First-principles data

formula, symmetry, system, functional, volume [Å³/atom], observed
TlKI2, R3m, "ε_[11-20] = +3%, uniaxial", PET-OMat-S (machine-learned potential), 46.7, -
MgZn4SSe4, I-4m2, +2% uniaxial strain along [001], optB88-vdW, 23.5, -
ZrCuSn, P-6m2, -, DFT-PBEsol, 18.4, -
GaAgTi, P4/nmm, -, PET-MAD-S 1.6 (machine-learned potential), 16.3, -
8H-silicon carbide, -, at 2 GPa, PET-MAD-S 1.6 (machine-learned potential), 10.3, "SiC (8-layer polytype, P63mc) at ambient pressure: volume 10.34 Å³/atom (diffraction)"
PbMg2Se4, I-42m, -, DFT-r2SCAN, 29.5, -
Fe7Al2, P-3m1, +3.6% biaxial strain in the (0001) plane, MACE-MPA-0 (machine-learned potential), 12.7, -
SrMgZnSi2, I-4m2, -, DFT-r2SCAN, 20.7, -
PtS2Cl6, P-1, at 4 GPa, rVV10, 21.8, -
ZrMoGe4, Cmmm, -, DFT-PBEsol, 16.2, -
AuAgYMg, I4/mmm, -, HSEsol, 20.3, -
AlIrHfMg, F-43m, -, OFR2, 16.1, -
ordered Ga0.6Al0.4N, I-4m2, -, DFT-HSE06, 11.0, -
hexagonal diamond silicon, P63/mmc, -, DFT-r2SCAN, 20.1, Si (Fd-3m): volume 20.02 Å³/atom (diffraction)
La2NiCuGe2, P-6m2, -, PET-OMat-S (machine-learned potential), 21.8, -
GaIn3N2As2, Cm, +0.5% equibiaxial strain in (010), PET-MAD-S 1.6+D3(BJ) (machine-learned potential), 19.7, -
MgCdSSe, Cm, -, DFT-HSE06, 25.8, -
BaSbAsO6, P312, -, DFT-PBEsol, 14.7, -
Al2Li2SeTe3, P3m1, -, rVV10, 29.1, -
WPt2S2Se4, P3m1, -, vdW-DF-cx, 20.1, -
AlZn5Ag2, I4/mmm, -, DFT-PBEsol, 14.9, -
FeC4O4, Ibam, -, r2SCAN+rVV10+SOC, 13.7, -
AlBN2, P-4m2, +0.75% equibiaxial strain in (110), DFT (LDA), 8.0, -
Ba4AsSe2I, P2/m, -, DFT-PBEsol, 37.2, -